Computed values

crystal; space group; system; functional; remark; result; lab value
(301) Ir5Si4 surface; P21/m, No. 11; -; DFT (r2SCAN); -; surface energy 2.00 J/m2; -
LaGd3; P63/mmc, No. 194; -; r2SCAN+rVV10; -; formation energy from the elements 0.01 eV/atom; -
AlIrO4; Cmmm, No. 65; -; DFT (r2SCAN); -; "Wulff-averaged surface energy 1.45 J/m2; largest {hkl} Wulff area fraction 42 %; flatness of the equilibrium crystal habit 1.88; elongation of the Wulff shape 1.01; energy of formation of a 5 nm nanocrystal -1.711 eV/atom"; -
Sr5Bi2Te2; R3, No. 146; neutral vacancy on the tellurium sublattice (VTe); r2SCAN+rVV10; -; ΔM_tot per vacancy 0.00 Bohr magnetons; -
NaSr3AlSb2Se2; P2/m, No. 10; -; DFT (r2SCAN); -; "shear modulus 25 GPa; Young's modulus 62 GPa"; -
cesium hexaiodohafnate; Fm-3m, No. 225; -; HSE06+D3; -; volume per atom 41.4 A^3/atom; volume 43.46 Å³/atom (diffraction)
Ag20Bi3RuF32; I-4; -; DFT (r2SCAN); the magnetic order is undecided; magnetization M 0.09 μB per atom; -
RbGaSe3; Cc, No. 9; -; r2SCAN+rVV10; -; volume per atom 30.2 A^3/atom; -
CeTaNb2C4; R-3m, No. 166; -; DFT (r2SCAN); -; "Wulff-averaged surface energy 1.42 J/m2; flatness of the equilibrium crystal habit 1; elongation of the Wulff shape 1.05; degree of sphericity of the equilibrium crystal habit 0.82; energy of formation of a 5 nm nanocrystal -0.415 eV/atom"; -
Sc2O2Te; I4/mmm, No. 139; -; DFT (r2SCAN); -; "ρ 5.11 g/cm3; ΔE vs. competing phases 47 meV atom⁻¹; cohesive energy of the solid 6.21 eV/atom"; -
stannite Cu2HgSnTe4; -; -; r2SCAN+rVV10; -; magnetization M 0.00 μB per atom; -
(221) Nb6CuTe surface; Pm-3, No. 200; -; DFT (r2SCAN); -; work function φ 3.74 eV; -